crystal & space group & system & experimental value & method & remark & result \\
\hline
ordered Sn0.2Ge0.1Si0.7 & Cm & +2% biaxial (010) strain at constant perpendicular cell length & - & HSE06@PBE & - & calculated lowest direct band-gap energy E_dir 1.099 eV \\
2H-stannic sulfide & - & +1% (0001) biaxial strain & unstrained SnS2 (P-3m1): highest zone-centre phonon 339 cm⁻¹ (single crystal, room-temperature far-infrared reflectivity) & PET-OMAD-S+D3(BJ) (machine-learned potential) & without LO-TO splitting & ω_max(Γ) 327 cm-1 \\
ordered In0.75Ga0.25Sb & R3m & - & - & r2SCAN+D4 & doubtful: it includes the strain energy of another functional's geometry & formation energy -0.20 eV/atom \\
BaSrCaMgSn2O8 & P3m1 & - & - & DFT (PBE) & - & CBM effective mass 0.36 m_0 \\
InGaAl2S6 & R3 & - & - & DFT (PBEsol) & - & atomic volume 18.4 Å3/atom \\
ordered ZnS0.8Se0.2 & I-4m2 & -2.4% (001) biaxial strain & - & Stillinger-Weber (force field) & - & E_strain 7.586 meV atom⁻¹; mean in-plane stress (negative in compression) -2.676 GPa \\
t-zirconium(IV) oxide & - & - & - & DFT-LDA & doubtful: it includes the strain energy of another functional's geometry & total energy with respect to the Pbcn structure -92.26 meV atom⁻¹ \\
thortveitite-type cadmium diarsenate & - & +1.5% (001) biaxial strain & unstrained Cd2As2O7 (C2/m): volume 13.55 Å³/atom (293 K, diffraction) & PET-MAD-S 1.6 (machine-learned potential) & - & atomic volume 13.9 Å3/atom \\